Simulation summary

Formula  Symmetry  System  Method  Volume [Å³/atom]  experiment
titanium digermanide (TiGe₂)  No. 139  -  optB86b-vdW  16.1  TiGe2 (Fddd): volume = 15.97 Å³/atom (diffraction)
SrBaTi2O6  P4/mmm  +2% biaxial strain in the (001) plane  PET-OMat-S (machine-learned potential)  13.0  -
gamma-gallium selenide  -  biaxial ε∥ = -1%, (0001) plane  PET-OMAD-S+D3(BJ) (machine-learned potential)  22.5  unstrained GaSe (P63/mmc): volume = 24.13 Å³/atom (diffraction)
TiSi₆C₇  No. 160  biaxial ε∥ = -1.5%, (0001) plane  MACE-MPA-0 (machine-learned potential)  10.7  -